Simulation summary

orthorhombic Ba4SeTe3 (No. 47), -2.4% biaxial strain in (001), no Poisson relaxation; DFT (PBEsol); wavenumber of the lowest-lying optical phonon at the Brillouin zone centre (negative if imaginary): 37.38 cm⁻¹; relative permittivity εr (electronic contribution, averaged over directions): 6.351; static refractive index n(0) averaged over directions: 2.520
tetragonal CsKLi2Se2 (No. 99); PET-MAD-S 1.6 (machine-learned potential); elastic stiffness coefficient c44: 8.79 GPa; Poisson's ratio (Hill): 0.231; longitudinal sound speed in the polycrystalline material: 3.079 km s⁻¹; S-wave velocity of the polycrystalline material: 1.822 km s⁻¹; Debye temperature from elastic constants: 198.8 K
orthorhombic CsH2I (No. 59); PET-OMAD-S (machine-learned potential); volume: 29.3 A^3/atom
BiSbSTeSe (Cm), -1% biaxial strain in the (100) plane; rVV10; volume: 30.1 A^3/atom
rock-salt TiN (No. 225); DFT-LDA; volume: 9.1 A^3/atom [measured: volume = 9.51 Å³/atom (diffraction)]
tiemannite (HgSe), +1% biaxial strain parallel to (110); Stillinger-Weber (force field); strain energy per atom: 1.408 meV/atom; mean in-plane normal stress in the tension-positive convention: 0.798 GPa
rhombohedral ScAuF6 (No. 148); r2SCAN meta-GGA; heat of formation: -2.50 eV atom⁻¹
tetragonal Na2TlPSe4 (No. 121), at a pressure of 6 GPa; HSE06 hybrid DFT (remark: without LO-TO splitting); highest-frequency Γ mode without LO–TO splitting: 455 cm⁻¹
hexagonal W2P3 (No. 187); DFT (PBEsol); electrical resistivity at 300 K: 32.1 μΩ·cm
zinc-blende CdS (No. 216); B3PW91; calculated bandgap energy: 2.31 eV [measured: band gap = 2.4 eV (zincblende, 300 K, direct)]
tetragonal CoRuPd2Si2 (No. 115); HSE12s (remark: doubtful: the cell and its end members may not have kept one structure); mixing enthalpy with respect to P4/nmm CoPdSi and P4/nmm RuPdSi: -296.0 meV/atom
triclinic Ga2Si4O11 (No. 2); rVV10; Hill-averaged shear modulus GH: 30.86 GPa; Young's modulus (Voigt–Reuss–Hill average): 79.71 GPa; Poisson's ratio (Hill): 0.291
orthorhombic CdGePAs (No. 24); PBEsol+D3(BJ); heat of formation: 0.00 eV atom⁻¹
Ba2YTaO6 (I4/m); PET-MAD-S 1.6 (machine-learned potential); volume: 15.1 A^3/atom
rhombohedral Sr2AsBr (No. 166); PET-OMAD-S (machine-learned potential); heat of formation: -1.65 eV atom⁻¹
monoclinic GaAl2As2Sb (No. 6); mBJ; hole effective mass mh* harmonically averaged over directions: 0.250 m_e